Q: What does MACE-MPA-0 (machine-learned potential) give for Cu2TaNbO6 (space group R3) (remark: doubtful)?
A: The minimum optical phonon frequency ω_min at the Γ point (imaginary modes negative) is -37.99 cm-1.

Q: What does DFT (LDA) give for monoclinic Ta2PVO10 (space group Pm)?
A: The mean P-site bond distance (CN = 6) is 1.824 Å.

Task: estimate the PET-MAD-S 1.6 (machine-learned potential) result for monoclinic ZrTiH2 (space group Pm) ((001) plane strained biaxially by +1.5%).
Answer: strain energy per atom 3.192 meV atom⁻¹ and mean biaxial stress (tension positive) 2.933 GPa

Q: What does DFT-r2SCAN give for BaSr2Ti3O9 (space group Cmmm)?
A: The heat of formation is -3.48 eV per atom.

Task: estimate the DFT (LDA) result for tetragonal LiGaO2 (space group P4/mmm) (uniaxial strain ε = +1.6% along [001]).
Answer: a 2.900 Å, lattice parameter c 3.830 Å, crystallographic density D_x 5.600 g/cc, average nearest-neighbour interatomic distance 1.915 Å, minimum distance from Li to its nearest neighbors 1.915 Å and largest Li–ligand distance in the first coordination shell 2.051 Å
Measurements on unstrained LiGaO2 (orthorhombic, Pna21) find a density of 4.175 g/cm³.

Q: What does DFT-PBEsol give for cubic TaPtSi (space group F-43m) (using the TaNiSi cell parameters)?
A: The average nearest-neighbour interatomic distance is 2.430 Å and the mean Pt-site bond distance (CN = 8) is 2.430 Å.

Task: estimate the PBE+D3 result for an atomically thin sheet of InGaS2.
Answer: heat of formation -0.61 eV per atom

Task: estimate the DFT-PBEsol result for Ba2Hg3As2O2 (space group I4/mmm).
Answer: volume per atom 21.4 Å^3/atom

Q: What does HSE06@PBE give for orthorhombic SiGeC14 (space group Imm2)?
A: The theoretical E_g (direct) is 2.528 eV.

Q: What does DFT-HSE06 give for cubic GeTiO3 (space group Pm-3m)?
A: The theoretical band gap E_g is 3.18 eV.

Task: estimate the DFT-PBEsol result for trigonal SnGe9Si2 (space group P3m1) (biaxially strained by +2.4% in the (0001) plane, cell otherwise fixed).
Answer: strain energy per atom 12.68 meV atom⁻¹ and mean biaxial stress (tension positive) 3.535 GPa

Q: What does MACE-MPA-0+D3(BJ) (machine-learned potential) give for tetragonal Hf2ZrSnS8 (space group I-42m) (remark: doubtful: the cell is unstable against strain in DFT)?
A: The stiffness matrix element C44 is 3.50 GPa and the VRH Poisson's ratio is 0.439.

Task: estimate the DFT-PBE result for rhombohedral Zn6TeSe5 (space group R32) (using the Mn6TeSe5 cell parameters) (remark: doubtful).
Answer: density of states within about 0.4 eV of the Fermi energy 0.118 states/eV per atom

Task: estimate the SevenNet-l3i5 (machine-learned potential) result for monoclinic SnWO5 (space group Pm) (uniaxial strain ε = -3.6% along [001]).
Answer: strain energy per atom 5.471 meV atom⁻¹ and stress along the uniaxial loading direction (positive for tension) -3.386 GPa

Task: estimate the PET-OMat-S+D3(BJ) (machine-learned potential) result for cubic CsKMnH6 (space group F-43m).
Answer: bulk modulus K 15 GPa

Q: What does HSE06@PBE give for ilmenite-type MgGeO3 (space group R-3) (uniaxial strain ε = -0.75% along [11-20])?
A: The theoretical band gap E_g is 6.11 eV.
As measured, unstrained MgGeO3 (Pbca) has an optical gap of 5.68 eV (polycrystal, 295 K, diffuse reflectance).

Q: What does DFT-PBEsol give for orthorhombic Ru2IrNi (space group Pmm2) (uniaxial strain ε = +1.5% along [100])?
A: The a is 2.724 Å, the lattice parameter b is 4.178 Å, the lattice parameter c is 4.561 Å, the crystallographic density D_x is 14.49 g/cc, the average nearest-neighbour interatomic distance is 2.569 Å and the minimum distance from Ir to its nearest neighbors is 2.557 Å.

Q: What does DFT (LDA) give for La2O2Se (space group P-3m1) (-1% uniaxial strain along [0001]) (remark: doubtful)?
A: The conduction-band effective mass is 0.88 m0.

Task: estimate the DFT-PBE result for LaLuTa2O8 (space group P2).
Answer: conduction-band effective mass 2.31 m0

Task: estimate the CHGNet 0.3.0 (machine-learned potential) result for Li8CoO6 (space group P63cm) (+1% uniaxial strain along [0001]).
Answer: strain energy per atom 0.222 meV atom⁻¹ and stress along the uniaxial loading direction (positive for tension) 0.734 GPa

Q: What does DFT-PBEsol give for an atomically thin sheet of HfVS3Se?
A: The density of states within about 0.2 eV of the Fermi energy is 0.407 states/eV per atom, the spin polarisation of the electronic states near the Fermi level is 80.91 % and the maximum site-projected spin moment is 1.258 Bohr magnetons.

Q: What does RPBE give for orthorhombic CrMoN2 (space group Pmm2)?
A: The volume per atom is 9.4 Å^3/atom.

Q: What does SCAN give for hexagonal Co4InBi (space group P-6m2) (6 GPa)?
A: The theoretical band gap E_g is 0.00 eV.

Task: estimate the DFT-PBEsol result for rhombohedral ScAlN2 (space group R-3m) (remark: without LO-TO splitting).
Answer: highest Γ-point phonon frequency 680 cm-1